{"compound": "In6Se5S", "space_group": "Cm, No. 8", "method": "MACE-MPA-0+D3(BJ) (machine-learned potential)", "remark": "without LO-TO splitting", "highest optical phonon frequency at Γ [1/cm]": 273}
{"compound": "BiSbTe3", "space_group": "P2/m, No. 10", "method": "PET-MAD-S 1.6+D3(BJ) (machine-learned potential)", "remark": "without LO-TO splitting", "highest optical phonon frequency at Γ [1/cm]": 168, "measured": "BiSbTe3 (alloy, R-3m): highest zone-centre phonon 155.5 cm⁻¹ (Raman)"}
{"compound": "In3PSb2", "space_group": "P3m1, No. 156", "method": "PET-OMAD-S (machine-learned potential)", "remark": "without LO-TO splitting", "highest optical phonon frequency at Γ [1/cm]": 291}
{"compound": "Ga2AlAsSb2", "space_group": "P3m1, No. 156", "method": "SevenNet-l3i5 (machine-learned potential)", "remark": "without LO-TO splitting", "highest optical phonon frequency at Γ [1/cm]": 316}
{"compound": "CoNi4", "space_group": "C2/m, No. 12", "method": "PET-OMat-S (machine-learned potential)", "remark": "without LO-TO splitting", "highest optical phonon frequency at Γ [1/cm]": 279}
{"compound": "W4MoS10", "space_group": "Cm, No. 8", "method": "MACE-MPA-0+D3(BJ) (machine-learned potential)", "remark": "without LO-TO splitting", "highest optical phonon frequency at Γ [1/cm]": 458}
{"compound": "Hf3CN2", "space_group": "I4/mmm", "method": "PET-OMAD-S (machine-learned potential)", "remark": "without LO-TO splitting", "highest optical phonon frequency at Γ [1/cm]": 600}
{"compound": "HfTi2N3", "space_group": "I4/mmm, No. 139", "method": "PET-OMAD-S (machine-learned potential)", "remark": "without LO-TO splitting", "highest optical phonon frequency at Γ [1/cm]": 599}
{"compound": "BiSbSeTe2", "space_group": "P2_1/m, No. 11", "method": "MACE-MPA-0+D3(BJ) (machine-learned potential)", "remark": "without LO-TO splitting", "highest optical phonon frequency at Γ [1/cm]": 174}
{"compound": "Pt3Ni4", "space_group": "C2/m", "method": "MEAM (force field)", "remark": "without LO-TO splitting", "highest optical phonon frequency at Γ [1/cm]": 245}
{"compound": "Pb4SnSe4Te", "space_group": "R3m, No. 160", "method": "PET-OMat-S (machine-learned potential)", "remark": "without LO-TO splitting", "highest optical phonon frequency at Γ [1/cm]": 150}
{"compound": "Ti2GaSi", "space_group": "Pmc2_1, No. 26", "method": "SevenNet-l3i5 (machine-learned potential)", "remark": "without LO-TO splitting", "highest optical phonon frequency at Γ [1/cm]": 385}
{"compound": "NiAgCu2", "space_group": "P-3m1, No. 164", "method": "EAM (force field)", "remark": "without LO-TO splitting", "highest optical phonon frequency at Γ [1/cm]": 263}
{"compound": "SnSi3C4", "space_group": "R3m", "method": "GGA-PBE", "remark": "without LO-TO splitting", "highest optical phonon frequency at Γ [1/cm]": 889}
{"compound": "SrInAl2Sb", "space_group": "P3m1", "method": "PET-OMAD-S (machine-learned potential)", "remark": "without LO-TO splitting", "highest optical phonon frequency at Γ [1/cm]": 276}
{"compound": "Ba2ScCAs", "space_group": "P-6m2, No. 187", "method": "GGA-PBE", "remark": "without LO-TO splitting", "highest optical phonon frequency at Γ [1/cm]": 260}
{"compound": "AgHf2N3", "space_group": "R-3m, No. 166", "method": "GGA-PBEsol", "remark": "without LO-TO splitting", "highest optical phonon frequency at Γ [1/cm]": 682}
{"compound": "Si3GeSn2", "space_group": "Imm2, No. 44", "method": "GGA-PBEsol", "remark": "without LO-TO splitting", "highest optical phonon frequency at Γ [1/cm]": 426}
{"compound": "CsRbH2", "space_group": "R-3m, No. 166", "method": "MACE-MPA-0 (machine-learned potential)", "remark": "without LO-TO splitting", "highest optical phonon frequency at Γ [1/cm]": 745}
{"compound": "ScInN2", "space_group": "R-3m, No. 166", "method": "PET-OMat-S (machine-learned potential)", "remark": "without LO-TO splitting", "highest optical phonon frequency at Γ [1/cm]": 545}
{"compound": "NaInF4", "space_group": "R-3m", "method": "SevenNet-0 (machine-learned potential)", "remark": "without LO-TO splitting", "highest optical phonon frequency at Γ [1/cm]": 451}
{"compound": "CdCuSe2", "space_group": "R3m, No. 160", "method": "GGA-PBE", "remark": "without LO-TO splitting", "highest optical phonon frequency at Γ [1/cm]": 184}
{"compound": "RuNbO4", "space_group": "Cmmm, No. 65", "method": "GGA-PBEsol", "remark": "without LO-TO splitting", "highest optical phonon frequency at Γ [1/cm]": 691}
{"compound": "FeCo2Pt3", "space_group": "P4/mmm, No. 123", "method": "GGA-PBEsol", "remark": "without LO-TO splitting", "highest optical phonon frequency at Γ [1/cm]": 263}